Simulation summary

## NiCN2 (space group Cmcm)
SevenNet-l3i5 (machine-learned potential) results
cell volume per atom: 9.8 Å^3/atom
experiment: NiCN2 (P63/mmc): volume = 9.98 Å³/atom (293 K, diffraction)

## CaF2 (space group Fm-3m), -1.5% biaxial strain in the (110) plane
HSE results
cell volume per atom: 13.4 Å^3/atom
experiment: unstrained CaF2 (Fm-3m): volume = 13.59 Å³/atom (diffraction)

## zinc-blende CdSe (space group F-43m), +1.5% uniaxial strain along [111]
Stillinger-Weber (force field) results
cell volume per atom: 27.9 Å^3/atom
experiment: unstrained CdSe (P63mc): volume = 28.05 Å³/atom (diffraction)

## C$_4$H$_6$N$_4$O$_4$ (space group R$\bar{3}$, #148), at 6 GPa
MACE-MPA-0+D3(BJ) (machine-learned potential) results
cell volume per atom: 8.0 Å^3/atom
experiment: C4H6N4O4 (R-3) at ambient pressure: volume = 9.41 Å³/atom (293 K, diffraction)

## PdGa$_5$ (space group I4/mcm, #140)
r²SCAN results
cell volume per atom: 17.1 Å^3/atom
experiment: volume = 17.33 Å³/atom (diffraction)

## VFeCoAu (space group Pmmm, #47)
r²SCAN results
remark: doubtful
cell volume per atom: 13.6 Å^3/atom

## TiInSn (space group Cmcm)
r²SCAN results
cell volume per atom: 20.8 Å^3/atom

## LaVS$_4$ (space group I4$_1$/a, #88)
revPBE0 results
cell volume per atom: 24.0 Å^3/atom

## wurtzite InAs (space group P63mc)
PBE0 results
cell volume per atom: 28.3 Å^3/atom
experiment: InAs (F-43m): volume = 27.79 Å³/atom (diffraction)

## W$_2$Pd$_2$AgAu (space group Imma, #74), at 12 GPa
r²SCAN results
cell volume per atom: 15.1 Å^3/atom

## ordered TiMo$_{0.5}$W$_{0.5}$Ag$_{3}$Al$_{3}$ (space group Fmmm, orthorhombic), uniaxial strain ∥ [010]: -1.2%
r²SCAN results
cell volume per atom: 16.1 Å^3/atom

## Pd$_3$Ni$_3$Ag$_2$AuSn$_6$ (space group R3, #146), -2% biaxial strain in the (10-10) plane
GGA-PBEsol results
cell volume per atom: 17.4 Å^3/atom

## NbCr$_2$MnO$_8$ (space group Cm, #8)
SevenNet-l3i5 (machine-learned potential) results
cell volume per atom: 12.5 Å^3/atom

## Al$_5$As$_2$Sb$_3$ (space group R$\bar{3}$m, #166), +2% uniaxial strain along [0001]
GGA-PBEsol results
cell volume per atom: 21.2 Å^3/atom

## BeMgHgSe$_3$ (space group Cm, #8)
r²SCAN results
cell volume per atom: 23.8 Å^3/atom

## Rb$_2$CaMgBi$_2$ (space group P$\bar{4}$m2, #115)
optB88-vdW results
cell volume per atom: 38.8 Å^3/atom

## C$_4$H$_6$Se$_2$ (space group P2$_1$/c, #14)
rVV10 results
cell volume per atom: 12.7 Å^3/atom

## Ba$_2$IrO$_4$ (space group I4/mmm, #139)
HSE results
cell volume per atom: 15.1 Å^3/atom

## Ge2SSe (space group Pmn21), +1.6% biaxial strain in the (010) plane
DFT-LDA results
remark: doubtful: it relaxed to a cell whose proportions differ from the given one's by over 8%
cell volume per atom: 20.6 Å^3/atom

## Mn$_3$Ir (space group Pm$\bar{3}$m, #221)
BEEF-vdW results
remark: doubtful
cell volume per atom: 12.0 Å^3/atom

## CuCrO4 (space group Cmcm), +1.6% uniaxial strain along [100]
PET-OMat-S (machine-learned potential) results
cell volume per atom: 12.2 Å^3/atom

## Au$_5$Sn (space group R32, #155), -3% biaxial strain in the (11-20) plane
GGA-PBEsol results
cell volume per atom: 17.6 Å^3/atom
experiment: unstrained Au5Sn (R32): volume = 17.88 Å³/atom (diffraction)

## AgH$_4$WNS$_4$ (space group I$\bar{4}$, #82)
rev-vdW-DF2 results
cell volume per atom: 16.5 Å^3/atom

## BaCa2Cu2Ga2 (space group R-3m)
vdW-DF results
remark: doubtful: it relaxed to a cell whose proportions differ from the given one's by over 8%
cell volume per atom: 28.0 Å^3/atom